First-principles data

Q: What does PBEsol give for a sheet of In2GaAl3S9 (on the lattice of In2GaSb3S9)?
A: The theoretical VBM–CBM gap is 1.93 eV.

Task: estimate the revPBE result for Al₂Ru in P3̄m1 (in the unit cell of Al₂Cu).
Answer: theoretical VBM–CBM gap 0.00 eV
Experimentally, unstrained Al2Ru (Fddd) has a band gap of 0.3 eV (polycrystal, 95% dense, Arrhenius fit of resistivity above 500 K).